First-principles data

Compound  Symmetry  System  measured  Method  Remark  Ionization potential [eV]
ordered GaTe0.5Se0.5  P-3m1, #164  free-standing 2D crystal, 1 ML  -  PBE0@PBE  doubtful  5.8
theta-alumina  -  (100) surface plane, 17.4 Å thick  -  r2SCAN+rVV10  -  7.2
wurtzite zinc sulfide  P6_3mc, #186  (11-20) surface plane, 9.5 Å thick  ZnS (phase not stated): ionisation energy = 7.5 eV (photothreshold)  DFT (LDA)  -  6.3
BaTe  -  (110) film, about 10 Å thick, with Sr for the outermost Ba  -  DFT (PBEsol)  -  4.4
PbSeO3  P21/m  sheet, 2 layers  -  rev-vdW-DF2  -  6.1
MoSSe  Cm, #8  free-standing 2D crystal, 5-layer slab  -  PBE+D3(BJ)  doubtful  5.1
tetragonal tin monoxide  -  free-standing 2D crystal, 1 ML  SnO (P4/nmm): ionisation energy = 4.65 eV (film, p-type, measured in air, photoelectron spectroscopy in air)  PBE+D3(BJ)  -  5.4
BiSb3  R3m  (11-20) surface, 6.6 Å film  -  DFT (PBEsol)  -  4.5
In3NAsSb  P3m1, #156  (11-20) surface plane, 8.3 Å thick  -  DFT (PBE)  -  4.7
alpha-germanium selenide  Pnma, #62  free-standing 2D crystal, 1 ML  GeSe (orthorhombic layered, Pnma): ionisation energy = 5.48 eV (XPS)  DFT (r2SCAN)  -  4.6
AlN  -  (11-20) film, about 8 Å thick, with In for the outermost Al  -  DFT (PBE)  -  4.9
Al4PAs2Sb  -  film, in (11-20) orientation,, ca. 8 Å thick, in the ordered crystal's own setting  -  PBE0@PBE  -  5.9